First-principles data

compound, symmetry, system, expt., functional, remark, result
C14H18Cu2Cl4N2, C2/m, -, -, HSE06+D3, -, d_avg (Cu site to first-shell neighbours) 2.083 angstrom
ZnMnGe, P4/nmm, constrained to the MgMnGe lattice, -, r2SCAN, doubtful; without LO-TO splitting, highest-frequency Γ mode without LO–TO splitting 208 cm⁻¹
NaBaAgHfS4, I-4, -, -, PBEsol, -, K_0 45 GPa
Pb2MgZnS4, Pm, -, -, TASK, -, hole effective mass (harmonic mean over directions) 1.050 m_e
TaVCo4Mo2, P-4m2, -, -, r2SCAN, -, ΔE_f 0.2 eV atom⁻¹
Ta3Nb7, C2/m, (010) plane strained biaxially by -0.5%, -, PET-MAD-S 1.6 (machine-learned potential), -, V/N 18 Å³ per atom
CuAl3As2Se2, P-4m2, -, -, LDA, -, theoretical smallest direct gap 0.993 eV
PbB2S4, I422, -, -, MACE-MPA-0 (machine-learned potential), without LO-TO splitting, highest-frequency Γ mode without LO–TO splitting 685 cm⁻¹
NbAs, I4_1md, -, -, PET-OMat-S (machine-learned potential), -, lowest zone-center optical phonon frequency (negative if imaginary) 144.5 cm⁻¹
Y5Lu3Sb8, R-3m, -, -, MACE-MPA-0 (machine-learned potential), -, ΔE_f -1.1 eV atom⁻¹
tetragonal spinel ZnV2O4, -, (100) plane strained biaxially by +3%, "unstrained ZnV2O4 (I41/amd): ordered moment = 0.65 μB (for V, 1.8 K, neutron powder diffraction)", PBEsol, -, density of states within about 0.4 eV of the Fermi energy 0.654 states/eV per atom; maximum atom-resolved spin moment 1.607 μ_B; E(ε) − E(0) 17.01 meV/atom; ⟨σ_∥⟩ (tension positive) 8.919 GPa
KRb2Ag3BiSb, R3m, -, -, optB88-vdW, -, ΔE_f -0.3 eV atom⁻¹